## rhombohedral MgLa2GeO6 in R-3, (0001) plane strained biaxially by -3%
GGA-PBEsol results
calculated smallest valence-to-conduction band gap at the same k-point: 4.415 eV

## BeCd5S4Te2 in P3m1
HSE results
calculated smallest valence-to-conduction band gap at the same k-point: 0.658 eV
harmonic average of the effective mass of holes over crystal directions: 0.342 m0

## anti-B-sesquioxide-type magnesium nitride in C2/m
DD-RSH-CAM results
calculated smallest valence-to-conduction band gap at the same k-point: 2.972 eV
measured: Mg3N2 (anti-bixbyite, Ia-3): band gap 2.8 eV

## orthorhombic calcium tetraborate (CaB4O7) in Cmcm, (001) plane strained biaxially by +1.2%
mTASK results
calculated smallest valence-to-conduction band gap at the same k-point: 9.478 eV

## rhombohedral Cu3AuS2 in R32, +3% [0001] uniaxial strain
mBJ results
calculated smallest valence-to-conduction band gap at the same k-point: 1.672 eV

## rhombohedral Y3AlO6 in R3, under 12 GPa
AM05 results
calculated smallest valence-to-conduction band gap at the same k-point: 4.679 eV

## cubic xenon (Xe) in Im-3m, under 3 GPa
DSH results
calculated smallest valence-to-conduction band gap at the same k-point: 9.469 eV
measured: Xe (solid, Fm-3m) at ambient pressure: band gap 9.3 eV (55 K)

## rhombohedral Cd2Zn3Se3Te2 in R3m, under 1.5 GPa
GW (G0W0@r2SCAN) results
calculated smallest valence-to-conduction band gap at the same k-point: 1.037 eV

## orthorhombic Rb2Ag2TiSe4 in C222
PBE0 results
calculated smallest valence-to-conduction band gap at the same k-point: 3.264 eV
median optical excitation energy: 6.966 eV

## monoclinic MgZn7O8 in Cm
HSE06@PBE results
calculated smallest valence-to-conduction band gap at the same k-point: 2.858 eV

## monoclinic Rb4CuAu3O8 in Cm, under 2 GPa
MN15 results
calculated smallest valence-to-conduction band gap at the same k-point: 4.483 eV

## hexagonal zinc telluride (ZnTe) in P6422
PBE0 results
calculated smallest valence-to-conduction band gap at the same k-point: 1.925 eV
measured: ZnTe (sphalerite, F-43m): band gap 2.25 eV (at Γ)

## tetragonal Sn2TiO4 in P42/mbc, +1.5% [110] uniaxial strain
r²SCAN results
calculated smallest valence-to-conduction band gap at the same k-point: 1.315 eV
measured: unstrained Sn2TiO4 (P42/mbc): band gap 1.5 eV (powder, surface photovoltage spectroscopy)

## rhombohedral ZnHfO3 in R-3c
PBE0 results
calculated smallest valence-to-conduction band gap at the same k-point: 6.005 eV

## tetragonal Ag2LiSbTe4 in I-42m
HSEsol results
calculated smallest valence-to-conduction band gap at the same k-point: 0.735 eV

## rhombohedral ScIn3S6 in R-3, (10-10) plane strained biaxially by +1%
HSE results
calculated smallest valence-to-conduction band gap at the same k-point: 2.102 eV

## Cd2GaBiO6 in R3
GW (G0W0@r2SCAN) results
calculated smallest valence-to-conduction band gap at the same k-point: 1.290 eV

## Li2ZnGeTe4 in I-42m
HSE results
calculated smallest valence-to-conduction band gap at the same k-point: 1.377 eV
harmonic average of the effective mass of holes over crystal directions: 0.372 m0

## monoclinic K2PbBr4 in C2/m
PBE0 results
calculated smallest valence-to-conduction band gap at the same k-point: 4.574 eV

## monoclinic C7H5BrO2 in P21
HSE06+D3 results
calculated smallest valence-to-conduction band gap at the same k-point: 3.320 eV

## tetragonal Mg2SeS in P-4m2, -1% [100] uniaxial strain
mBEEF results
calculated smallest valence-to-conduction band gap at the same k-point: 3.912 eV

## ZnSc2Se4 in R3m, on the lattice of ZnIn2Se4
optB88-vdW results
calculated smallest valence-to-conduction band gap at the same k-point: 0.771 eV
measured: unstrained ZnSc2Se4 (Fd-3m): band gap 1.33 eV (powder, band-to-band photoluminescence peak)

## monoclinic RbCdInI4Br2 in C2
DD-RSH-CAM results
calculated smallest valence-to-conduction band gap at the same k-point: 4.138 eV

## triclinic C14H18Br2N2Pd in P-1
HSE06+D3(BJ) results
calculated smallest valence-to-conduction band gap at the same k-point: 3.762 eV